Simulation summary

According to LAK, Hf2Zr2CN3 (#47) (remark: doubtful: it includes the strain energy of another functional's geometry) has a formation energy of -1.65 eV/atom.
According to optB88-vdW, Pb3GeSn2 (#156) has a density of states within about 0.2 eV of the Fermi level of 0.227 states/eV per atom.
According to DFT-r2SCAN, Sc2HgIn (#225) has a lowest optical phonon at the zone centre (negative if imaginary) of 87.38 cm⁻¹.
According to DFT-PBEsol, Ta3Sb2 (#166) (constrained to the Sc3Sb2 lattice) has a lowest optical phonon at the zone centre (negative if imaginary) of 22.98 cm⁻¹.
According to PET-OMat-S (machine-learned potential), YCu3AgZn2 (#42) has a bulk modulus of 96 GPa.
According to DFT-r2SCAN, CuPN2 (I-42d) (-3.6% uniaxial strain along [001], other dimensions held) has a lowest optical phonon at the zone centre (negative if imaginary) of 119.4 cm⁻¹, a mean electronic relative permittivity of 6.024, a long-wavelength refractive index (mean over directions) of 2.454 and a birefringence (extraordinary less ordinary index) of -0.052.
According to HSE06+D3, SiSSe (#12) (at p = 2 GPa) has a longest distance from Si to its first shell of neighbours of 2.260 Å and a change in volume of -14.01 %.
At the BEEF-vdW level, Ni3Sn (P63/mmc) shows a volume of 13.2 Å³/atom. Experimentally, Ni3Sn (P63/mmc) has a volume of 12.89 Å³/atom (diffraction).
According to HSE12, Mg2ScCu3 (#123) (remark: without LO-TO splitting) has a highest zone-center phonon of 263 cm-1.
At the SevenNet-l3i5 (machine-learned potential) level, LaAg2GeSi (I4mm) shows a bulk modulus of 82 GPa.
According to DFT-PBEsol, ordered Mg0.25Cd0.25Zn0.5S (#121) (ε = +1.5% along [110], all other strain components zero) has a static dielectric constant of 8.8.
At the PBEsol+DMFT level, PbRuTeO6 (#149) (at p = 2.5 GPa) shows a calculated band gap of 0.33 eV.